Formula, Space group, System, Functional, Remark, Result, experiment
monoclinic SnHfS4, "Pc, no. 7", -, MACE-MPA-0 (machine-learned potential), -, softest optical mode frequency at q = 0 (negative if unstable) 34.22 1/cm, -
orthorhombic Nb2TaSrO6, "Amm2, no. 38", -, GGA-PBE, -, density of states within about 0.2 eV of the Fermi energy 0.338 states/eV per atom, -
CrB-type ZrCu, -, -, optB86b-vdW, -, density of states within about 0.2 eV of the Fermi energy 0.981 states/eV per atom; ⟨vF⟩ 2.373 10⁵ m/s, -
LiLaVAs2, Pmmm, spins alternating (010) planes, GGA-PBEsol, -, density of states within about 0.4 eV of the Fermi energy 0.443 states/eV per atom; maximum site-projected spin moment 2.070 Bohr magnetons; energy relative to the ferromagnetically initialized configuration -155.0 meV per V atom, -
Ta2NbSi6, C222, at 7.5 GPa, GGA-PBE, -, longest Ta–X distance (X = first-shell neighbor) 2.800 Å; volume change -3.752 %, -
Ni3Mo2Si Laves phase, -, -, GGA-PBE, -, maximum site-projected spin moment 0.000 Bohr magnetons, -
tetragonal Cu2NiCo, "P4mm, no. 99", -, RPBE, -, total magnetic moment per atom 0.52 μ_B/atom, -
rhombohedral BiHg2Br, "R-3m, no. 166", -, GGA-PBE, -, density of states within about 0.2 eV of the Fermi energy 0.471 states/eV per atom; ⟨vF⟩ 5.738 10⁵ m/s, -
tetragonal AuCs2PCl6, "P4/mmm, no. 123", -, GGA-PBEsol, -, bulk modulus K 31 GPa, -
monoclinic LaAsTe3, "P21/m, no. 11", +1.5% uniaxial strain along [100], MACE-MPA-0 (machine-learned potential), doubtful: it relaxed to a cell whose proportions differ from the given one's by over 8%, atomic volume 31.1 Å³/atom, -
rhombohedral YAlO3 (yttrium monoaluminate), "R32, no. 155", -1% uniaxial strain along [0001], DFT-LDA, doubtful, hole eff. mass (directional harmonic avg.) 1.703 m0, -
orthorhombic VHfSiGe, "Pmm2, no. 25", +1.2% biaxial strain in the (001) plane, GGA-PBEsol, -, atomic volume 15.9 Å³/atom, -
Ca3La3Sn2, Pmmm, -3% biaxial strain in the (001) plane, optB88-vdW, -, atomic volume 31.6 Å³/atom, -
rhombohedral Ge3C, "R3m, no. 160", at 12 GPa, GGA-PBE, -, volume change -11.18 %, -
tetragonal InSc2N3, "I4/mmm, no. 139", -1% biaxial strain in the (001) plane, mBJ, -, computed band gap 1.43 eV, -
trigonal GeSi2, "P-3m1, no. 164", +1.2% biaxial strain in the (0001) plane, GW (G0W0@PBE), -, computed band gap 0.85 eV, -
rhombohedral W2CSi, "R-3m, no. 166", -, r²SCAN, -, atomic volume 12.5 Å³/atom, -
PtNi4, R-3m, -1% biaxial strain in the (0001) plane, GGA-PBE, -, computed band gap 0.00 eV, -
hexagonal Al2CuInO4, "P-6m2, no. 187", -, GGA-PBE, -, softest optical mode frequency at q = 0 (negative if unstable) 57.47 1/cm, -
tetragonal ZnMgTe2, "P-4m2, no. 115", +1.6% biaxial strain in the (110) plane, GGA-PBE, -, atomic volume 32.3 Å³/atom, -
2H-TaS2, P63/mmc, -, PBE+D3(BJ), doubtful, "ħω_p,c 1.470 eV; product of resistivity and electron mean free path along the c direction 71.74 10⁻¹⁶ Ω m²", "plasma energy = 2.98 eV (roughly, in the basal plane, from the integrated optical conductivity, on a single crystal)"
FeO, Fm-3m, +3.38% shear strain between [110] and [001], GGA-PBE, -, total magnetic moment per atom 2.00 μ_B/atom, -
monoclinic MoW3GeSi7, "Cm, no. 8", -, GGA-PBEsol, -, atomic volume 13.5 Å³/atom, -
orthorhombic Pd2As, "Cmc21, no. 36", -1.5% biaxial strain in the (001) plane, r²SCAN, -, longest As–X distance (X = first-shell neighbor) 2.827 Å; εzz (z normal to the (001) plane) 1.561 %, -